Benchmark for CoAs2O6 (P-31m)

### Néel temperature
| source | value | notes |
|---|---|---|
| r2SCAN+U | 19 K | calculated |
| lab | 20 K | - |

### Lattice constant c
| source | value | notes |
|---|---|---|
| r2SCAN meta-GGA | 4.473 Å | calculated |
| lab | 4.497 Å | neutron powder diffraction |
| lab | 4.5 Å | PbSb2O6 type |

### Lattice constant a
| source | value | notes |
|---|---|---|
| r2SCAN meta-GGA | 4.791 Å | calculated |
| lab | 4.777 Å | neutron powder diffraction |